{"compound": "cubic CoTiF₆", "space_group": "Fm3̄m, No. 225", "system": "constrained to the CoZrF₆ lattice", "method": "r2SCAN", "net magnetic moment μ [μ_B/atom]": 0.38}
{"compound": "Ti2Cl3Br3", "system": "sheet, +2% biaxial strain in its plane", "method": "HSE06", "net magnetic moment μ [μ_B/atom]": 0.25}
{"compound": "VF2", "space_group": "P42/mnm", "system": "+0.5% biaxial strain in the (001) plane", "method": "PBE+U", "net magnetic moment μ [μ_B/atom]": 1.00}
{"compound": "hexagonal LuRh₃Ni₃P₄", "space_group": "P6̄m2, No. 187", "method": "PBE", "net magnetic moment μ [μ_B/atom]": 0.00}
{"compound": "orthorhombic Mg₃FeSi₂O₈", "space_group": "Pmc2₁, No. 26", "system": "-1% biaxial strain parallel to (001)", "method": "PBEsol", "net magnetic moment μ [μ_B/atom]": 0.29}
{"compound": "trigonal CaCdFe₅Zn₅", "space_group": "P3m1, No. 156", "method": "PBEsol", "net magnetic moment μ [μ_B/atom]": 0.89}
{"compound": "Fe3Co", "space_group": "Cmmm", "system": "+1.6% uniaxial strain along [100]", "method": "WC", "net magnetic moment μ [μ_B/atom]": 2.18, "experiment": "unstrained Fe0.75Co0.25 (alloy, Im-3m): saturation moment per atom = 2.45 μB (magnetization)"}
{"compound": "tetragonal RbVO₂", "space_group": "P4/mmm, No. 123", "system": "constrained to the KVO₂ lattice", "method": "PBE", "net magnetic moment μ [μ_B/atom]": 0.50}
{"compound": "B2 CoFe", "space_group": "Pm-3m", "method": "r2SCAN", "net magnetic moment μ [μ_B/atom]": 2.38, "experiment": "saturation moment per atom = 2.35 μB (CuZn type, 0 K, ordered state)"}
{"compound": "CoNi4Cu5", "space_group": "P-6m2", "system": "at 10 GPa", "method": "PBEsol", "net magnetic moment μ [μ_B/atom]": 0.16}
{"compound": "MnFePtCo", "space_group": "Pmmm", "system": "-1% biaxial strain in the (100) plane", "method": "PBEsol", "net magnetic moment μ [μ_B/atom]": 0.00}
{"compound": "Fe2Co3Ni3", "space_group": "P-4m2", "method": "PBE", "net magnetic moment μ [μ_B/atom]": 1.48}
{"compound": "tetragonal Fe₆PtCo", "space_group": "P4/mmm, No. 123", "system": "+3% biaxial strain parallel to (110)", "method": "PBE", "net magnetic moment μ [μ_B/atom]": 2.32}
{"compound": "L12 Ni₃Fe", "system": "under 7.5 GPa pressure", "method": "PBEsol", "net magnetic moment μ [μ_B/atom]": 1.16, "experiment": "Fe0.25Ni0.75 (Pm-3m) at ambient pressure: saturation moment per atom = 1.22 μB (single crystal, 300 K, atomically ordered, volume magnetization)"}
{"compound": "monoclinic Na₃CrF₇", "space_group": "Cm, No. 8", "method": "PBE+U", "net magnetic moment μ [μ_B/atom]": 0.18}
{"compound": "Mg4VN4", "space_group": "P-43m", "system": "+2.4% biaxial strain in the (110) plane", "method": "HSE06", "net magnetic moment μ [μ_B/atom]": 0.11}
{"compound": "NiO", "system": "sheet, +0.75% biaxial strain in its plane", "method": "r2SCAN", "net magnetic moment μ [μ_B/atom]": 0.69}
{"compound": "hexagonal TmAgGe", "space_group": "P6̄2m, No. 189", "system": "(0001)-plane biaxial strain: -4.5%, cell clamped out of plane", "method": "LDA", "net magnetic moment μ [μ_B/atom]": 0.49}
{"compound": "cubic FePtMn₂", "space_group": "F4̄3m, No. 216", "method": "rSCAN", "net magnetic moment μ [μ_B/atom]": 2.67}
{"compound": "W2MnB2", "space_group": "P4/mbm", "method": "PBE", "net magnetic moment μ [μ_B/atom]": 0.39}
{"compound": "monoclinic FeCoGeSi", "space_group": "P2₁, No. 4", "system": "+0.5% biaxial strain parallel to (001)", "method": "PBE", "net magnetic moment μ [μ_B/atom]": 0.26}
{"compound": "rhombohedral VAlO₃", "space_group": "R32, No. 155", "method": "revPBE", "net magnetic moment μ [μ_B/atom]": 0.40}
{"compound": "Ba2LaRuO6", "space_group": "R-3", "system": "at 5 GPa", "method": "RPBE", "net magnetic moment μ [μ_B/atom]": 0.30}
{"compound": "CoHfTa2O8", "space_group": "P2", "method": "r2SCAN", "net magnetic moment μ [μ_B/atom]": 0.25}
{"compound": "orthorhombic CaCrBO₄", "space_group": "Ccc2, No. 37", "method": "PBE+U", "net magnetic moment μ [μ_B/atom]": 0.43}
{"compound": "Co2Pt3Ni", "space_group": "C2/m", "system": "-1.5% biaxial strain in the (001) plane", "method": "PBEsol", "net magnetic moment μ [μ_B/atom]": 0.87}
{"compound": "A15 V3Ga", "space_group": "Pm-3n", "method": "PBEsol", "net magnetic moment μ [μ_B/atom]": 0.06}
{"compound": "cubic TlFeGeO₄", "space_group": "P2₁3, No. 198", "method": "r2SCAN", "net magnetic moment μ [μ_B/atom]": 0.00}
{"compound": "Sr2TiRuO6", "space_group": "I4/m", "method": "r2SCAN+rVV10", "net magnetic moment μ [μ_B/atom]": 0.20}
{"compound": "NiPO3", "system": "sheet, on the lattice of TiPO3", "method": "HSE06", "net magnetic moment μ [μ_B/atom]": 0.40}
{"compound": "VSSe", "space_group": "P-6m2", "system": "on the lattice of NbSSe", "method": "PBE", "net magnetic moment μ [μ_B/atom]": 0.27}
{"compound": "monoclinic Nb₂WMoO₈", "space_group": "C2/m, No. 12", "method": "PBE", "net magnetic moment μ [μ_B/atom]": 0.07}